Calculated properties

Within r²SCAN, Ba₅OS₄ [R-3m] is found to have a ΔEf of -2.44 eV per atom.

ZrGe₂O₆ [P4₂/mnm] was studied in r²SCAN, where its bulk modulus K equals 232 GPa.

Li2Sr3Sc2O5S2 [I4/mmm] was studied in r²SCAN, where its ΔEf equals -2.93 eV per atom.

Mn₄SrO₈ [P2₁/c] was studied in r²SCAN, where its modulus of rigidity equals 59 GPa and its Young modulus equals 146 GPa.

BaSr2AlO4F [I4/mcm] was studied in r²SCAN, where its mean atomic volume equals 14.8 Å^3/atom.

Pt₂KS₃ [R-3m] was studied in r²SCAN, where its bulk modulus K equals 37 GPa.

Within r2SCAN+rVV10, B1 barium monotelluride is found to have a mean atomic volume of 43.2 Å^3/atom. Measurements on it find a volume of 42.62 Å³/atom (diffraction).

Within HSE06, MgZn2Se3 [Cmc21] is found to have a Young modulus of 61.9 GPa, a modulus of rigidity of 23 GPa and a B0 of 57 GPa.

Within r²SCAN, Hg4SiS6 [Cc] is found to have a ρ of 6.47 g cm⁻³, an energy above the lowest-energy combination of other phases of 13 meV atom⁻¹ and a crystal binding energy relative to isolated atoms of 2.57 eV per atom. Experiment gives it a density of 6.67 g/cm³ (monoclinic).

zinc rhodate spinel was studied in a fit to the RPA's screening (on r2SCAN's bands), where its range-separation parameter of the model dielectric function equals 1.45 Å⁻¹.

Within r²SCAN, RuNiLaSrO₆ [Pc] is found to have a modulus of rigidity of 71 GPa and a Young modulus of 186 GPa.

Within PBEsol+DMFT at 600 K with a fixed double counting, paramagnetic, Cu₃Ni₂Ba [P6/mmm] (double counting: fixed, bands: pbesol, kelvin: 600) is found to have a paramagnetic DMFT band gap of 0.0 eV, a mass enhancement m*/m from DFT+DMFT of 1.27, a linear specific-heat coefficient γ (DMFT, per f.u.) of 7.1 mJ/(mol K²), a largest long-lived local moment along one axis in paramagnetic DMFT of 0.10 μ_B and a largest equal-time local moment along one axis in DMFT of 0.91 μ_B.

Within HSE06, Ca₃AsP₂ [P-62m] is found to have a calculated Eg (direct) of 1.73 eV.

Within AMSET (on r2SCAN's bands), GeAs₂S₆ [R3] is found to have a μn in the cell of 134.9 cm²/Vs and a hole mobility in the cell of 6.8 cm²/Vs.

Within r2SCAN+rVV10, stibioclaudetite (SbAsO₃) is found to have a ΔEf of -1.39 eV per atom.

Within PBEsol, the (10-12) surface of Ca5Sb3 [P63/mcm] is found to have a work function φ of 3.31 eV.